First-principles data

Compound & Space group & Case & Method & Remark & Result & lab value \\
\hline
Pb2O3 & P21/c & - & ωB97X & - & calculated direct band gap 6.647 eV & - \\
Sn3AsO4F3 & R3 & on the lattice of Sn3PO4F3 & DFT (LDA) & - & calculated direct band gap 3.423 eV & - \\
Ga2AlInAs3Sb & Cm & +2% biaxial strain in the (100) plane & GW (G0W0 from HSE06) & - & calculated direct band gap 0.861 eV & - \\
PRhSe & P2$_{1}$3 & 10 GPa & r²SCAN+rVV10 & - & calculated direct band gap 1.782 eV & - \\
NaSTl & P3m1 & - & PBEsol+D3 & - & calculated direct band gap 1.552 eV & - \\
Ga5BP6 & Pmm2 & - & DFT (r2SCAN) & - & calculated direct band gap 1.219 eV & - \\
BiTlF6 & R-3 & - & hybrid DFT (HSE06) & - & calculated direct band gap 4.353 eV & - \\
AlCdInSe$_{4}$ & I$\bar{4}$ & - & hybrid DFT (HSE06) & - & calculated direct band gap 2.365 eV & - \\
zinc aluminate spinel & Fd$\bar{3}$m & -1% equibiaxial strain in (001) & DFT (r2SCAN) & - & calculated direct band gap 4.842 eV & - \\
cubic cadmium sulfide & F$\bar{4}$3m & +3% [110]/[001] shear strain & GLLB-SC & - & calculated direct band gap 2.208 eV & unstrained CdS (sphalerite, F-43m): band gap 2.4 eV \\
Cu$_{2}$S$_{2}$SeSi & Imm2 & in the Cu$_{2}$GeS$_{2}$Se lattice & MN12-SX & - & calculated direct band gap 1.319 eV & - \\
AlGaMgSSeTe$_{2}$ & P1 & +1.5% (010) biaxial strain, out-of-plane dimension fixed & GW (G0W0 from r²SCAN) & - & calculated direct band gap 3.241 eV & - \\
Mg$_{5}$Te$_{6}$Zn & P$\bar{3}$1m & ε = +2% along [0001], all other strain components zero & hybrid DFT (HSE06) & - & calculated direct band gap 0.623 eV; ΔE vs. the undeformed cell 3.136 meV/atom; uniaxial normal stress (compression negative) 1.929 GPa & - \\
MgN$_{2}$Zr & R$\bar{3}$m & 15 GPa & hybrid DFT (HSE06) & - & calculated direct band gap 3.004 eV & - \\
AlBAs2 & P-4m2 & - & r²SCAN0 & - & calculated direct band gap 2.076 eV & - \\
InNOZn & Pmc2$_{1}$ & - & HISS+SOC & - & calculated direct band gap 1.944 eV & - \\
IGZO & R3m & uniaxially strained by -1.5% along [1$\bar{1}$00] & DFT (LDA) & - & calculated direct band gap 1.328 eV & unstrained InGaZnO4 (R-3m): band gap 3.5 eV (single crystal) \\
cadmium telluride & - & 3 GPa & DFT (r2SCAN) & - & calculated direct band gap 1.366 eV & CdTe (F-43m) at ambient pressure: band gap 1.44 eV \\
ordered Hf$_{0.5}$Zr$_{0.25}$Ti$_{0.25}$O$_{2}$ & Cmm2 & +2.4% equibiaxial strain in (001) & HSEsol & - & calculated direct band gap 4.311 eV; ΔE vs. the undeformed cell 16.14 meV/atom; mean in-plane stress (negative in compression) 8.797 GPa & - \\
O$_{2}$SeSr$_{2}$TeZn$_{2}$ & P3m1 & in the Ba$_{2}$Zn$_{2}$O$_{2}$SeTe lattice & PBEsol+D3 & - & calculated direct band gap 0.509 eV & - \\
Au$_{2}$BrCs$_{3}$ & Immm & - & DFT (r2SCAN) & - & calculated direct band gap 3.057 eV & - \\
monoclinic nickel diphosphide & - & +3% equibiaxial strain in (010) & M06-SX & doubtful: the k-points may have missed a band edge, or a crossing of bands & calculated direct band gap 2.059 eV & unstrained NiP2 (C2/c): optical gap 0.73 eV (300 K, direct) \\
gold(I) iodide & Cmme & - & optB86b-vdW & - & calculated direct band gap 1.691 eV & - \\
PtS$_{2}$Se$_{2}$Sn & C2/m & uniaxially strained by +1.6% along [001] & rVV10 & doubtful: the gap is so narrow that the bands may be crossed or inverted & calculated direct band gap 0.820 eV & - \\